Simulation summary

Q: What does DFT-PBEsol give for NaAgTa2N4 (I-4)?
A: The crystallographic density D_x is 7.686 g/cm^3, the average nearest-neighbor distance is 2.046 angstrom, the length of lattice vector a is 5.102 angstrom, the cell length c is 9.109 angstrom, the average distance between Na and its 4 nearest neighbours is 2.383 angstrom and the average distance between Ag and its 4 nearest neighbours is 2.345 angstrom.

Q: What does r²SCAN+rVV10 give for KNaTeBr6(11-20) surface (P312) (14.7 Å slab)?
A: The calculated lowest direct bandgap is 1.455 eV.

Q: What does DFT-HSE06 give for MgScPt(10-10) surface (P-62m) (18.4 Å slab)?
A: The workfunction is 3.40 eV.

Q: What does vdW-DF-C09 give for the (100) surface of Ni3In (I4/mmm) (3.8 Å film) (remark: doubtful: it includes the strain energy of another functional's geometry)?
A: The surface energy γ is 2.06 J/m^2.

Task: estimate the DFT-r2SCAN result for BeHg4Se3TeS (C2).
Answer: excess enthalpy over a mechanical mixture of Imm2 BeHg4Se3Te2 and Imm2 BeHg4Se3S2 -1.269 meV/atom

Task: estimate the DFT-PBEsol result for As replacing Se (AsSe) (site 1 of 5) in ordered Mg0.4Cd0.6Se (Cm) (1 out of 15) (remark: doubtful).
Answer: net magnetic moment of the simulation cell (spin only) 0.090 μ_B and highest spin moment of any atom 0.022 μ_B

Q: What does rev-vdW-DF2 give for neutral As on the Sb site (AsSb) (site 3 of 3) in InGa3AsSb3 (Pmm2) (supercell size: 32 atoms, reference: pure elements) (remark: doubtful: it includes the strain energy of another functional's geometry)?
A: The E_form is -0.32 eV.

Q: What does AM05 give for Ba4GeP (P4/mmm)?
A: The electronic DOS in a window of about ±0.4 eV centered on the Fermi energy is 0.619 states/eV per atom.

Task: estimate the BEEF-vdW result for the (11-20) surface of La2IrAg (R-3m) (12.6 Å film).
Answer: workfunction 3.35 eV

Task: estimate the DFT-r2SCAN result for Sr2Ag4SbAs3 (C222).
Answer: electronic DOS in a window of about ±0.4 eV centered on the Fermi energy 0.236 states/eV per atom

Q: What does DFT-PBEsol give for a neutral Ag vacancy defect (VAg) (site 2 of 3) in Au6Ag5Ge (Immm) (supercell of 36 atoms)?
A: The electronic DOS in a window of about ±0.4 eV centered on the Fermi energy is 0.313 states/eV per atom.

Q: What does DFT-HSE06 give for Ag2GeS3 (Cmc2_1)?
A: The calculated largest spacing between adjacent energy levels near the Fermi level is 1.641 eV and the calculated HOMO-LUMO energy gap ΔE_HL is 1.641 eV.
Experimentally, it has a band gap of 1.98 eV (optical absorption edge).

Q: What does PBEsol+SOC give for Sr2Ru3O8 (C2/m)?
A: The calculated bandgap energy is 0.00 eV.

Task: estimate the DFT-r2SCAN result for Ag4Sn3Se8 (R-3m).
Answer: length of lattice vector a 7.954 angstrom and cell length c 20.52 angstrom

Q: What does DFT-PBEsol give for Pb2HgSnTe4 (P2/m)?
A: The formation enthalpy is -0.25 eV atom⁻¹.

Q: What does SOGGA give for Pt replacing In (PtIn) in indium(III) antimonide (InSb) (1 out of 16)?
A: The calculated HOMO-LUMO energy gap ΔE_HL is 0.000 eV.

Q: What does LAK give for cesium magnesium tribromide (CsMgBr3) (P6_3/mmc) (remark: doubtful: it includes the strain energy of another functional's geometry)?
A: The formation enthalpy is -2.02 eV atom⁻¹.

Q: What does DFT-PBEsol give for MgY2Au (P4/mmm) (remark: without LO-TO splitting)?
A: The highest phonon wavenumber at q = 0 (without LO–TO splitting) is 228 cm⁻¹.

Q: What does HSEsol give for Hf substituting for Zr in ZrTi3Au4 (P4mm) (1 in 4)?
A: The electronic DOS in a window of about ±0.4 eV centered on the Fermi energy is 0.388 states/eV per atom.

Q: What does DFT-PBEsol give for SrMgZn2(11-20) surface (R-3m) (6.9 Å slab)?
A: The calculated bandgap energy is 0.00 eV.

Q: What does WC give for La5Sb3 (P6_3/mcm)?
A: The electronic DOS in a window of about ±0.4 eV centered on the Fermi energy is 1.026 states/eV per atom.

Task: estimate the DFT-r2SCAN result for Sc2HfGa5 (I4mm).
Answer: length of lattice vector a 6.322 angstrom and cell length c 7.155 angstrom

Task: estimate the DD-PBE0 result for cubic perovskite TlMnCl3 (Pm-3m).
Answer: calculated largest spacing between adjacent energy levels near the Fermi level 5.409 eV, calculated HOMO-LUMO energy gap ΔE_HL 5.409 eV and highest spin moment of any atom 4.566 μ_B
Experimentally, TlMnCl3 (phase not stated) has an ordered moment of 4.7 μB (for Mn, 77 K).

Q: What does SevenNet-0+D3(BJ) (machine-learned potential) give for N replacing Se (NSe) (site 2 of 4) in CdZn5S2Se4 (P1) (1 out of 8)?
A: The substitution energy E_sub is 2.08 eV.